First-principles data

Calculations on hexagonal beryllium (Be) (P6₃/mmc, #194) ((0001)-plane biaxial strain: +0.8%) with DFT-PBEsol yield a density of states within about 0.2 eV of the Fermi level of 0.061 states/eV per atom, an energy relative to the unstrained cell of 1.047 meV/atom and a mean in-plane stress, positive in tension of 2.726 GPa. With DFT-r2SCAN, we obtain for hexagonal Ag₂InSn (P6̄m2, #187) (uniaxial strain ∥ [0001]: +1.5%) a density of states within about 0.2 eV of the Fermi level of 0.375 states/eV per atom. With rev-vdW-DF2, we obtain for trigonal GeS₂Te₂W (P3m1, #156) a density of states within about 0.2 eV of the Fermi level of 0.557 states/eV per atom. Calculations on hexagonal As₃Ba₂Br₃Hf₂ (P6̄m2, #187) with DFT-PBE yield a density of states within about 0.2 eV of the Fermi level of 0.284 states/eV per atom. Calculations on rhombohedral BiLi₂NbSe₆ (R3̄, #148) (at a pressure of 6 GPa) with WC yield a density of states within about 0.2 eV of the Fermi level of 0.470 states/eV per atom. Calculations on KYGa2Sb2 (Pmm2) (at 3 GPa) with DFT-PBE yield a density of states within about 0.2 eV of the Fermi level of 0.343 states/eV per atom. Calculations on rhombohedral C₅Si₃W₂ (R3m, #160) (under uniaxial strain of +2% in the [0001] direction, other dimensions fixed) with DFT-PBEsol yield a density of states within about 0.2 eV of the Fermi level of 0.271 states/eV per atom, an energy relative to the unstrained cell of 6.878 meV/atom and a uniaxial stress, positive in tension of 9.670 GPa. With DFT (LDA), we obtain for GdAgGe (P-62m) (+1.6% biaxial strain in the (0001) plane, other dimensions held) a density of states within about 0.2 eV of the Fermi level of 0.207 states/eV per atom, a spin polarisation near the Fermi level of -26.09 % and a largest spin moment on one atom of 6.932 μB. Calculations on orthorhombic AsRu₂S (Pmm2, #25) (using the Ru₂PS cell parameters) with DFT (LDA) yield a density of states within about 0.2 eV of the Fermi level of 0.582 states/eV per atom and a mean Fermi velocity of 3.201 10⁵ m/s. Measurements on Fe (Im-3m) find an ordered moment of 2.18 μB (for Fe, net of 3d and 4s parts, neutron diffraction). Calculations on alpha-iron with PW91 yield a density of states within about 0.2 eV of the Fermi level of 0.990 states/eV per atom, a mean Fermi velocity of 3.962 10⁵ m/s, a spin polarisation near the Fermi level of 45.08 % and a largest spin moment on one atom of 2.155 μB. With PW91, we obtain for trigonal ordered Hf₀.₅Zr₀.₅Cl₃ (P312, #149) a density of states within about 0.2 eV of the Fermi level of 0.850 states/eV per atom. In the lab, unstrained LaCo5 (P6/mmm) shows an ordered moment of 1.6 μB (for Co, 293 K, time-of-flight neutron powder diffraction). With DFT-PBEsol, we obtain for CaCu5-type LaCo5 (P6/mmm) (-0.8% biaxial strain in the (11-20) plane) a density of states within about 0.2 eV of the Fermi level of 1.592 states/eV per atom, a spin polarisation near the Fermi level of -79.22 %, a largest spin moment on one atom of 1.452 μB, an energy relative to the unstrained cell of 1.030 meV/atom and a mean in-plane stress, positive in tension of -1.479 GPa. Calculations on hexagonal AuMg₃ (P6₃/mmc, #194) (using the AuHg₃ cell parameters) with LDA (VWN) (remark: doubtful) yield a density of states within about 0.2 eV of the Fermi level of 0.400 states/eV per atom. Calculations on hcp aluminum with DFT-PBEsol yield a density of states within about 0.2 eV of the Fermi level of 0.420 states/eV per atom and a mean Fermi velocity of 14.66 10⁵ m/s. With DFT-PBEsol, we obtain for monoclinic GeMoSi₃Ti₃ (Pm, #6) a density of states within about 0.2 eV of the Fermi level of 0.631 states/eV per atom. With DFT-PBE, we obtain for cubic ordered Si₀.₅Sn₀.₅ (Fm3̄m, #225) a density of states within about 0.2 eV of the Fermi level of 0.546 states/eV per atom, a mean Fermi velocity of 12.95 10⁵ m/s and an energy relative to the Cm structure of 193.7 meV/atom. With DFT-PBEsol, we obtain for orthorhombic iron tetraboride ((100)-plane biaxial strain: -0.8%) a density of states within about 0.2 eV of the Fermi level of 0.334 states/eV per atom, an energy relative to the unstrained cell of 1.970 meV/atom and a mean in-plane stress, positive in tension of -5.313 GPa. Calculations on orthorhombic C₂GePb₃ (Imm2, #44) with PBE+D3(BJ) yield a density of states within about 0.2 eV of the Fermi level of 0.163 states/eV per atom. With optB88-vdW, we obtain for Hf2Si3C5 (R3m) a density of states within about 0.2 eV of the Fermi level of 0.260 states/eV per atom. With DFT-PBEsol, we obtain for tetragonal CMn₂Na₂S (P4mm, #99) a density of states within about 0.2 eV of the Fermi level of 0.648 states/eV per atom, a spin polarisation near the Fermi level of -27.26 % and a largest spin moment on one atom of 1.072 μB. Experimentally, TaC (Fm-3m) has a shear modulus of 220 GPa (B1, 300 K), a Young's modulus of 560 GPa, a C11 of 550 GPa (B1, single crystal, neutron data) and a C12 of 150 GPa (B1, single crystal, neutron data). Calculations on rock salt tantalum carbide with DFT-PBE yield a density of states within about 0.2 eV of the Fermi level of 0.307 states/eV per atom, a mean Fermi velocity of 9.925 10⁵ m/s, a shear modulus (Hill average) of 225.4 GPa, a Young's modulus (Hill average) of 550.7 GPa, an elastic constant C11 of 733.3 GPa and an elastic constant C12 of 127.3 GPa. With AM05, we obtain for orthorhombic O₄TiV (Cmmm, #65) a density of states within about 0.2 eV of the Fermi level of 0.489 states/eV per atom, a spin polarisation near the Fermi level of 97.77 % and a largest spin moment on one atom of 0.936 μB. Measurements on unstrained MnZn3 (α) find an ordered moment of 2.5 μB (for Mn, neutron diffraction). With PBE+SOC, we obtain for L12 MnZn₃ (using the VZn₃ cell parameters) a density of states within about 0.2 eV of the Fermi level of 0.550 states/eV per atom, a mean Fermi velocity of 4.417 10⁵ m/s and a largest spin moment on one atom of 2.914 μB. Calculations on cubic CdCo₃N (Pm3̄m, #221) with DFT-PBEsol yield a density of states within about 0.2 eV of the Fermi level of 0.963 states/eV per atom, a spin polarisation near the Fermi level of -48.14 %, a largest spin moment on one atom of 1.026 μB, a Drude plasma energy (mean over directions) of 3.585 eV and a resistivity times mean free path, ρλ (mean over directions) of 10.87 10⁻¹⁶ Ω m². Calculations on NbLi (Pmma) with DFT-r2SCAN yield a density of states within about 0.2 eV of the Fermi level of 0.822 states/eV per atom and a mean Fermi velocity of 4.059 10⁵ m/s. With rev-vdW-DF2, we obtain for rhombohedral AuIInN (R3m, #160) (using the AuGaNI cell parameters) a density of states within about 0.2 eV of the Fermi level of 0.618 states/eV per atom and a mean Fermi velocity of 5.123 10⁵ m/s. With rev-vdW-DF2, we obtain for a sheet of WMo2SnTe8 a density of states within about 0.2 eV of the Fermi level of 0.440 states/eV per atom. Calculations on cubic GaTh (Pm3̄m, #221) with DFT-r2SCAN yield a density of states within about 0.2 eV of the Fermi level of 1.260 states/eV per atom, a mean Fermi velocity of 4.448 10⁵ m/s and an energy relative to the Pnma structure of 224.0 meV/atom. With PBE+D3(BJ), we obtain for Ga2S2Se (P-3m1) (at 1 GPa) a density of states within about 0.2 eV of the Fermi level of 0.416 states/eV per atom. Calculations on AgAl (P-6m2) (+1% biaxial strain in the (0001) plane) with DFT-PBE yield a density of states within about 0.2 eV of the Fermi level of 0.251 states/eV per atom and a mean Fermi velocity of 9.793 10⁵ m/s. When Pd (Fm-3m) is measured, the plasma energy is 5.5 eV. Calculations on Pd (Fm-3m) with DFT-PBE yield a density of states within about 0.2 eV of the Fermi level of 2.264 states/eV per atom, a mean Fermi velocity of 2.740 10⁵ m/s, a Drude plasma energy (mean over directions) of 7.003 eV and a resistivity times mean free path, ρλ (mean over directions) of 4.354 10⁻¹⁶ Ω m². With DFT-PBE, we obtain for Cu2FeSnS4 (I-42m) a density of states within about 0.2 eV of the Fermi level of 0.343 states/eV per atom, a spin polarisation near the Fermi level of -59.89 % and a largest spin moment on one atom of 3.116 μB.